Computed values

1. NaSnP in R3m, #160: r2SCAN, of the electrons alone, at long wavelengths index of refraction 2.988, birefringence 0.656
2. UO2(SO4) in I-43d: r2SCAN, of the electrons alone, at long wavelengths index of refraction 1.713, birefringence 0.000
3. LiBeGe2P in P3m1: r2SCAN, of the electrons alone index of refraction 3.618, birefringence 0.231
4. Ruddlesden–Popper Nd₂Ti₂O₅S₂: r2SCAN, of the electrons alone, at long wavelengths index of refraction 2.491, birefringence 0.006
5. VO2F in Cc: r2SCAN, of the electrons alone, at long wavelengths index of refraction 2.035, birefringence 0.488
6. LaB₂N₃ in Cm, #8: r2SCAN, of the electrons alone, at long wavelengths index of refraction 2.351, birefringence 0.125
7. SrLuCuTe3 in Cmcm: r2SCAN, of the electrons alone, at long wavelengths index of refraction 2.849, birefringence 0.187
8. triclinic strontium pyrovanadate: r2SCAN, of the electrons alone, at long wavelengths index of refraction 1.850, birefringence 0.051
9. TlVO₂F₂ in Amm2, #38: r2SCAN, of the electrons alone, at long wavelengths index of refraction 1.977, birefringence 0.295
10. elpasolite Cs2NaBiF6 in Fm-3m: r2SCAN, of the electrons alone, at long wavelengths index of refraction 1.550, birefringence 0.000
11. CsZnInF₆ in Imma, #74: r2SCAN, of the electrons alone, at long wavelengths index of refraction 1.482, birefringence 0.012
12. Bi₂Be₂O₅ in C2/c, #15: r2SCAN, of the electrons alone, at long wavelengths index of refraction 2.340, birefringence 0.202
13. Ba3Ga3Ge2TaO14 in P321: r2SCAN, of the electrons alone, at long wavelengths index of refraction 1.855, birefringence 0.041
14. KNaSO4 in P3m1: r2SCAN, of the electrons alone, at long wavelengths index of refraction 1.503, birefringence 0.008; vs expt.: refractive index = 1.494 (powder, at 589 nm, along c, grain immersion)
15. NaHfF₅ in Pnma, #62: r2SCAN, of the electrons alone, at long wavelengths index of refraction 1.436, birefringence 0.042
16. SrPr₂Sc₂O₇ in I4/mmm, #139: r2SCAN, of the electrons alone, at long wavelengths index of refraction 2.088, birefringence 0.025
17. Bi₂Ti₄O₁₁ (bismuth tetratitanate) in C2/c, #15: r2SCAN, of the electrons alone, at long wavelengths index of refraction 2.455, birefringence 0.133
18. K₂LiVO₄ in C2/m, #12: r2SCAN, of the electrons alone, at long wavelengths index of refraction 1.668, birefringence 0.031
19. TlBiSe₂ (thallium bismuth selenide) in R-3m, #166: r2SCAN, of the electrons alone index of refraction 3.963, birefringence 0.143
20. Na₂CuP in Cmcm, #63: r2SCAN, of the electrons alone, at long wavelengths index of refraction 2.965, birefringence 1.119
21. Li₄SrGe₂O₇ in Cc, #9: r2SCAN, of the electrons alone, at long wavelengths index of refraction 1.715, birefringence 0.033
22. ZrTi2O6 in I-42d: r2SCAN, of the electrons alone, at long wavelengths index of refraction 2.423, birefringence 0.184
23. half-Heusler ScNiSb: r2SCAN, of the electrons alone, at long wavelengths index of refraction 4.080, birefringence 0.000
24. Li₂CaSnS₄ in I-42m, #121: r2SCAN, of the electrons alone, at long wavelengths index of refraction 2.196, birefringence 0.042
25. Lu₃GaZr₂F₂₀ in C2/c, #15: r2SCAN, of the electrons alone, at long wavelengths index of refraction 1.486, birefringence 0.009
26. KBr₂Cl in P2₁/m, #11: r2SCAN, of the electrons alone, at long wavelengths index of refraction 2.023, birefringence 1.345
27. YPtSb (yttrium platinum antimonide) in F-43m, #216: r2SCAN, of the electrons alone index of refraction 4.232, birefringence 0.000
28. NaLaS₂ (sodium lanthanum sulfide) in R-3m, #166: r2SCAN, of the electrons alone, at long wavelengths index of refraction 2.179, birefringence 0.253
29. BiGaO₃ in Pm, #6: r2SCAN, of the electrons alone index of refraction 2.256, birefringence 0.254
30. Ca₂Nb₂O₇ (calcium pyroniobate) in Pna2₁, #33: r2SCAN, of the electrons alone, at long wavelengths index of refraction 2.216, birefringence 0.017; vs expt.: Ca2Nb2O7 (P21): refractive index = 1.97 (single crystal, least principal value)
31. AgNbO3 in R3c: r2SCAN, of the electrons alone, at long wavelengths index of refraction 2.462, birefringence 0.137
32. NaAlGeO₄ in I-4, #82: r2SCAN, of the electrons alone, at long wavelengths index of refraction 1.581, birefringence 0.011